Calculations on CuGaMo2O8 (C2/c) with r2SCAN meta-GGA yield a volume of 10.6 Å³ per atom.

With r2SCAN+rVV10, we obtain for BaBi₂ (#11) a volume of 37.4 Å³ per atom.

With r2SCAN+U+rVV10, we obtain for FeZrBr₆ (#15) a volume of 29.4 Å³ per atom.

Calculations on BaCu2InS4 (I-42m) with r2SCAN meta-GGA yield a volume of 22.3 Å³ per atom.

With r2SCAN meta-GGA, we obtain for FeCoAlB₂ (#38) a volume of 8.9 Å³ per atom.

Calculations on CsAg(BF₄)₂ (#148) with r2SCAN meta-GGA yield a volume of 15.8 Å³ per atom.

Calculations on Ti₄ON (#109) with r2SCAN meta-GGA yield a volume of 12.2 Å³ per atom.

Calculations on C4H7K3O12P2 (P-1) with r2SCAN+rVV10 yield a volume of 11.9 Å³ per atom. Experimentally, C4H7K3O12P2 (P-1) has a volume of 12.42 Å³/atom (diffraction).

With r2SCAN meta-GGA, we obtain for Zr6IrSe2 (P-62m) a volume of 20.0 Å³ per atom.

Calculations on Tl2Cu3FeTe4 (C222) with r2SCAN+rVV10 yield a volume of 24.9 Å³ per atom.

With r2SCAN meta-GGA, we obtain for Y₃TiPd₁₂ (#123) a volume of 16.6 Å³ per atom.

With r2SCAN+rVV10, we obtain for Fr₂ZnTiS₄ (#70) a volume of 31.6 Å³ per atom.